[PET-OMat-S (machine-learned potential)] orthorhombic Sc2Co2Zn (space group No. 71): energy of formation = -0.36 eV/atom
[LAK] Mg2CuO2Cl2 (space group I4/mmm) (remark: doubtful: it includes the strain energy of another functional's geometry): energy of formation = -1.66 eV/atom
[HSE06] trigonal Hf3Ta2AlC2 (space group No. 156) (remark: doubtful: it includes the strain energy of another functional's geometry): energy of formation = -0.58 eV/atom
[r2SCAN+D3(BJ)] triclinic C26H26Br2N2Te3 (space group No. 2) (remark: doubtful: it includes the strain energy of another functional's geometry): energy of formation = 0.01 eV/atom
[r2SCAN] rhombohedral Sr3LaAg4 (space group No. 166): energy of formation = -0.25 eV/atom
[r2SCAN+rVV10] orthorhombic PbMgSe2 (space group No. 59): energy of formation = -0.93 eV/atom
[rMS-RPBEl] cubic WO2 (space group No. 225): energy of formation = -1.03 eV/atom; vs experimental value: WO2 (P21/c): formation enthalpy -589.6 kJ/mol (298 K, Kubaschewski thermochemical tables)
[SOGGA] monoclinic Zr4Li (space group No. 12): energy of formation = 0.13 eV/atom